Simulation summary

When Fe5 Ho4 Si3 (P4mm, no. 99) is calculated with PBE, the unit-cell parameter a is 4.009 Å and the unit-cell edge length c is 13.10 Å.

When ordered Ga0.625Al0.375Te0.125Se0.875 (P3m1, no. 156) (under 3 GPa pressure) is calculated with HSE06+D3, the unit-cell parameter a is 3.730 Å, the unit-cell edge length c is 31.24 Å, the density is 4.898 g/cm3, the mean nearest-neighbour distance is 2.439 Å, the minimum first-shell distance around Se is 2.426 Å and the longest Se bond length in the first coordination shell is 2.441 Å.

When Cs1 F6 Hg1 Li1 (P-31c, no. 163) is calculated with r2SCAN, the unit-cell parameter a is 5.422 Å, the unit-cell edge length c is 13.14 Å, the density is 4.511 g/cm3 and the mean nearest-neighbour distance is 2.128 Å.

We ran HSE06 on CsBrF6 (R-3m) (-3% uniaxial strain along [0001]) and found that its unit-cell parameter a is 5.915 Å, its unit-cell edge length c is 15.56 Å, its density is 3.452 g/cm3, its mean nearest-neighbour distance is 2.046 Å, its minimum first-shell distance around Cs is 3.330 Å and its longest Cs bond length in the first coordination shell is 3.330 Å.

We ran r2SCAN on cubic LaTiO3 and found that its unit-cell parameter a is 3.936 Å, its density is 6.394 g/cm3, its mean nearest-neighbour distance is 2.131 Å, its minimum first-shell distance around O is 1.968 Å and its longest O bond length in the first coordination shell is 1.968 Å. Experimentally, it has a = 3.92 Å (diffraction).

We ran r2SCAN on MgGeSbAs (C2) (C2 order with 67% unlike pairs) and found that its unit-cell parameter a is 8.745 Å, its cell parameter along the b axis is 11.65 Å, its unit-cell edge length c is 6.252 Å, its density is 4.377 g/cm3 and its mean nearest-neighbour distance is 2.555 Å.

We ran r2SCAN on Al8 Ir1 Ni2 Pt1 Ru4 (Fmm2, no. 42) and found that its unit-cell parameter a is 6.081 Å, its cell parameter along the b axis is 8.266 Å, its unit-cell edge length c is 16.61 Å, its density is 8.950 g/cm3 and its mean nearest-neighbour distance is 2.530 Å.

When Hg2 Pb3 S2 Te3 (Cm, no. 8) ([010] axis strained uniaxially by -0.8%) is calculated with PBEsol, the unit-cell parameter a is 15.02 Å, the cell parameter along the b axis is 4.270 Å, the unit-cell edge length c is 10.35 Å, the density is 8.625 g/cm3, the mean nearest-neighbour distance is 2.835 Å and the minimum first-shell distance around Te is 2.752 Å.